Computed values

[PET-OMat-S (machine-learned potential)] Nb₄CrC₂N₃ (P6̄m2): heat of formation = -0.71 eV per atom
[PBE] SnSi₃ (P4̄m2): volume per atom = 23.9 Å³ per atom
[PBE] AlNbO₄ (P2₁): heat of formation = -2.67 eV per atom
[r2SCAN] NbWGeSi3 (Amm2): volume per atom = 14.4 Å³ per atom
[AM05] NaOH (R3m), +1.5% shear strain between [0001] and [11-20]: conduction-band effective mass = 0.44 m_0
[SevenNet-l3i5 (machine-learned potential)] CdZn3S2Se2 (P3m1), -1.2% biaxial strain in the (0001) plane: energy relative to the unstrained structure = 2.153 meV atom⁻¹, average in-plane stress (σ_xx + σ_yy)/2 (tensile > 0) = -1.253 GPa
[r2SCAN] SrHg (Pm3̄m): elastic stiffness c44 = 20.07 GPa, ν_H = 0.272, v_L (polycrystal) = 2.697 km s⁻¹, polycrystalline transverse sound velocity = 1.511 km s⁻¹, θ_D from the mean sound velocity = 158.7 K
[PBE] ZnNi₂O₄ (Imma): density of states within about 0.4 eV of the Fermi energy = 0.548 states/eV per atom, DOS spin polarization near E_F = 9.25 %, highest spin moment of any atom = 1.031 μ_B
[LDA] erniggliite (Tl₂As₂SnS₆): volume per atom = 23.8 Å³ per atom; vs measured: volume = 25.17 Å³/atom (diffraction)
[PBEsol] 4H-SiC (P63mc), +0.8% uniaxial strain along [1-100]: lattice parameter a = 3.101 Å, c-axis length = 10.09 Å, crystal density = 3.187 g cm⁻³, mean nearest-neighbour (NN) spacing = 1.891 Å, d_min(C–first shell) = 1.889 Å, maximum first-shell bond length around carbon = 1.899 Å; vs measured: unstrained SiC (4H, P63mc): a = 3.081, c = 10.085 Å, density = 3.21 g/cm³
[PBE] bcc W: density of states within about 0.2 eV of the Fermi energy = 0.447 states/eV per atom, average Fermi velocity = 7.997 10⁵ m/s, Voigt–Reuss–Hill shear modulus = 149.8 GPa, VRH-averaged elastic modulus E = 386.1 GPa, elastic stiffness c11 = 513.5 GPa, elastic stiffness c12 = 200.8 GPa; vs measured: shear modulus = 160 GPa (isotropic-solid value), Young's modulus = 407 GPa (bcc, 298 K), C11 = 501 GPa (bcc, single crystal, 298 K), C12 = 204.4 GPa (bcc, 298 K)
[PBE+D3(BJ)] VHfSSe3 (P3m1), -2% uniaxial strain along [11-20]: magnetic moment per atom = 0.17 μ_B/atom
[PBEsol] TiZr₂SiO₈ (I4̄): volume per atom = 10.2 Å³ per atom
[LDA] Ta₃SbS₁₀ (P4mm) (remark: doubtful: it includes the strain energy of another functional's geometry): heat of formation = -0.35 eV per atom
[SevenNet-l3i5 (machine-learned potential)] Mn₆IrNiN₂ (Fm3̄m): elastic stiffness c11 = 132.7 GPa, elastic stiffness c12 = 155.4 GPa, elastic stiffness c44 = 48.61 GPa
[SevenNet-l3i5 (machine-learned potential)] Cd2Sn2S3Te (Pmmm): volume per atom = 24.5 Å³ per atom
[r²SCAN+rVV10] Pb₂ZrTiO₆ (Amm2) (remark: doubtful): m_h* (harmonic average over directions) = 0.613 m_0
[PBE+U] BaTiO3 (Amm2), -1% biaxial strain in the (001) plane: theoretical VBM–CBM gap = 2.71 eV; vs measured: unstrained BaTiO3 (tetragonal, P4mm): band gap = 3.3 eV
[PBEsol] Ir₆TaGeSi (P6̄): crystal density = 18.61 g cm⁻³, mean nearest-neighbour (NN) spacing = 2.571 Å, lattice parameter a = 7.290 Å, c-axis length = 2.782 Å, mean distance between the Ir site and its first-shell neighbors = 2.728 Å
[PBE] InAlB₂N₄ (Pm), +2% biaxial strain in the (010) plane: conduction-band effective mass = 0.24 m_0
[GFN1-xTB (tight binding)] Ti4CN (I-4m2): volume per atom = 12.5 Å³ per atom
[PBE+U] YFe₂O₄ (C2): lattice parameter a = 17.13 Å, cell parameter along the b axis = 3.499 Å, c-axis length = 6.097 Å, conventional-cell β = 95.50 °
[PBEsol] MgZnGe₂O₆ (R3): heat of formation = -1.91 eV per atom
[PBE] LaPb₂TaO₆ (C2/m), +1.2% biaxial strain in the (001) plane: m_h* (harmonic average over directions) = 0.881 m_0
[PBE+SOC] rock-salt MgSe (Fm-3m): volume per atom = 20.9 Å³ per atom
[PBEsol] ZrTaNb₂N₄ (R3̄m), at 4 GPa: density of states within about 0.2 eV of the Fermi energy = 0.385 states/eV per atom
[CHGNet 0.3.0 (machine-learned potential)] Hf₂NbTiO₈ (P4̄2m): elastic stiffness c44 = 35.56 GPa, ν_H = 0.392, v_L (polycrystal) = 5.900 km s⁻¹, polycrystalline transverse sound velocity = 2.491 km s⁻¹, θ_D from the mean sound velocity = 378.0 K
[PET-OMat-S (machine-learned potential)] AuCu₂Sn (Pmmn) (remark: without LO-TO splitting): highest Γ-point phonon frequency = 185 cm^-1
[rSCAN] Pb₄Zr₂Sb₂O₁₃ (Imm2), -3.6% uniaxial strain along [100], other dimensions held: conduction-band effective mass = 0.35 m_0
[PBE] RuMo (P6̄m2): density of states within about 0.2 eV of the Fermi energy = 0.892 states/eV per atom, average Fermi velocity = 5.132 10⁵ m/s, direction-averaged Drude plasma frequency = 7.348 eV, ω_p (basal plane) = 7.683 eV, intraband plasma energy for polarisation parallel to the c axis = 6.629 eV, ⟨ρλ⟩ (orientational average) = 5.843 10⁻¹⁶ Ω m²
[MACE-MPA-0 (machine-learned potential)] Nb₆PtAu (Pm3̄): volume per atom = 17.7 Å³ per atom
[GW (G0W0 from PBE)] BaSrHf₂O₆ (P4/mmm): theoretical VBM–CBM gap = 5.17 eV